DFT results

r2SCAN gives monoclinic In2MoO6 (space group #15) a formation enthalpy of -1.92 eV atom⁻¹. r2SCAN gives orthorhombic AlSi3 (space group #74) a calculated VBM–CBM gap of 0.00 eV. r2SCAN+U gives orthorhombic CoMn3O4 (space group #38) an atomic volume of 13.6 Å3/atom. r2SCAN gives orthorhombic ScW4B (space group #59) an atomic volume of 15.4 Å3/atom. r2SCAN gives triclinic TiW3Si2 (space group #1) a net spin moment of 0.00 μB/atom. r2SCAN gives a (210) slab of orthorhombic Cr2P (dichromium phosphide) (space group #62) a vacuum work function of 4.49 eV. r2SCAN+D4 gives rhombohedral ZnSiSb2 (space group #160) a calculated VBM–CBM gap of 0.00 eV. r2SCAN gives a (101) slab of orthorhombic YPaIr (space group #62) a surface formation energy of 1.31 J/m². r2SCAN gives hexagonal CaB2O4 (calcium metaborate) (space group #173) an atomic volume of 8.9 Å3/atom. In experiments on CaB2O4 (Pccn), the volume is 10.35 Å³/atom (diffraction). r2SCAN gives orthorhombic Mo2C (molybdenum hemicarbide) (space group #60) an atomic volume of 12.4 Å3/atom. r2SCAN+U predicts that monoclinic FeTiO3F (space group #7) (remark: not an altermagnet) has a current spin polarization along the optimal direction of 0.00 %, a maximal altermagnetic spin-splitting energy of 0.00 eV and a mean altermagnetic band splitting of 0.000 eV. HSE06 predicts that orthorhombic MgBeH4 (space group #62) has a calculated VBM–CBM gap of 4.97 eV. PBEsol predicts that cubic Mn3Al2C (space group #213) has a compression modulus of 206 GPa. r2SCANh gives orthorhombic PrY2H6 (space group #71) (remark: 4f moments left out) a net spin moment of 0.00 μB/atom. r2SCAN predicts that tetragonal SrCrN2 (space group #122) has a largest atomic magnetic moment of 1.66 Bohr magnetons, a Js of 0.41 T and an energy gain of the FM state over the most stable alternative spin configuration of 51 meV per magnetic atom. r2SCAN+rVV10 predicts that tetragonal Sn2MoO4 (space group #84) has an atomic volume of 15.2 Å3/atom.